copper indium diselenide (space group #194); SevenNet-0 (machine-learned potential) (remark: without LO-TO splitting); top optical phonon 324 cm-1; vs experiment: CuInSe2 (I-42d): highest zone-centre phonon = 212 cm⁻¹ (unpolarised far-infrared reflectivity)
KScCd2F8 (space group Cm); MACE-MPA-0 (machine-learned potential); volume 19.0 Å³/atom
hcp magnesium (space group #194), -2% biaxial strain parallel to (0001); EAM (force field); lowest optical phonon at the zone centre (negative if imaginary) 106.5 cm⁻¹
TaSn (space group #164); BLYP; calculated band gap 0.00 eV
NaScMn4As4 (space group #12), -1% biaxial strain parallel to (010); GGA-PBE; density of states within about 0.2 eV of the Fermi level 0.547 states/eV per atom; spin polarisation near the Fermi level -17.37 %; largest spin moment on one atom 1.939 μB
PtSTe (space group #156); r2SCAN+rVV10; density of states within about 0.2 eV of the Fermi level 0.219 states/eV per atom
H2PbCr2As2O10 (space group #12); PET-OMat-S (machine-learned potential) (remark: without LO-TO splitting); top optical phonon 3429 cm-1
HfTiO4 (space group P21/c); AM05 (remark: doubtful: it includes the strain energy of another functional's geometry); energy relative to the P-4m2 structure -80.62 meV/atom
MoReS4 (space group #160), pressurized to 4.5 GPa; vdW-DF-cx; volume 16.2 Å³/atom
In3P2As (space group #8), Cm atomic arrangement with 50% mixed pairs; r²SCAN; volume 26.6 Å³/atom
hcp Y (space group P63/mmc); GGA-PBEsol; density of states within about 0.2 eV of the Fermi level 1.943 states/eV per atom; mean Fermi velocity 2.592 10⁵ m/s
La5Ni6Al9 (space group #166); GGA-PBE; volume 20.0 Å³/atom